| compound | symmetry | case | theory | remark | result | observed |
|---|---|---|---|---|---|---|
| boron monoarsenide (BAs) | P-6m2 | - | LDA | doubtful | hole effective mass (harmonic mean over directions) 0.277 m₀ | - |
| B2 MgLu | - | - | PBEsol | - | ρ 6.605 g/cm3; mean nearest-neighbour distance 3.193 angstrom; lattice constant a 3.686 angstrom; avg. NN distance at the Lu site (8 neighbors) 3.193 angstrom | a = 3.727 Å (CsCl type, 298 K) |
| Janus SnSSe | - | +0.5% (0001) biaxial strain | PBE+D3 | - | theoretical band gap 0.64 eV | SnSSe (alloy, P-3m1): band gap = 1.59 eV (nanostructure, diffuse reflectance) |
| Hf2S2SeTe | P3m1 | +1.2% (0001) biaxial strain | PBE+D3(BJ) | - | lattice constant a 3.646 angstrom; c-axis length 12.64 angstrom; ρ 7.161 g/cm3; mean nearest-neighbour distance 2.641 angstrom; minimum distance from S to its nearest neighbors 2.528 angstrom; maximum first-shell S–neighbour separation r_max 2.576 angstrom | - |